MgSc3GeN5 [Pm] | r²SCAN | atomic volume: 12 Å^3/atom
InSc<sub>2</sub>N<sub>3</sub> [Cmc2<sub>1</sub>] | r²SCAN | atomic volume: 15 Å^3/atom
Co<sub>3</sub>VY [R-3m] | r²SCAN | atomic volume: 16 Å^3/atom
V2WO7 [P-1] | r2SCAN+U+rVV10 | atomic volume: 12 Å^3/atom
PtLaSb [P6<sub>3</sub>/mmc] | r²SCAN | atomic volume: 26 Å^3/atom
Cu<sub>2</sub>La<sub>3</sub>O<sub>7</sub> [Cmcm] | r2SCAN+U | atomic volume: 13 Å^3/atom
nickel metavanadate [P4<sub>2</sub>/mnm] | r2SCAN+U | atomic volume: 10 Å^3/atom; vs experimental value: NiV2O6 (P-1): volume = 10.88 Å³/atom (diffraction)
BiGeSe<sub>4</sub> [P2<sub>1</sub>/c] | r2SCAN+rVV10 | atomic volume: 30 Å^3/atom